Computed values

| Crystal | Space group | Functional | Emission energy Eem of Mn²⁺ [eV] |
|---|---|---|---|
| orthorhombic ZnBe2S3 | #43 | a hybrid's calculation of manganese's light (HSE06 ΔSCF on r2SCAN+U's structure, scaled to measurement) | 2.015 |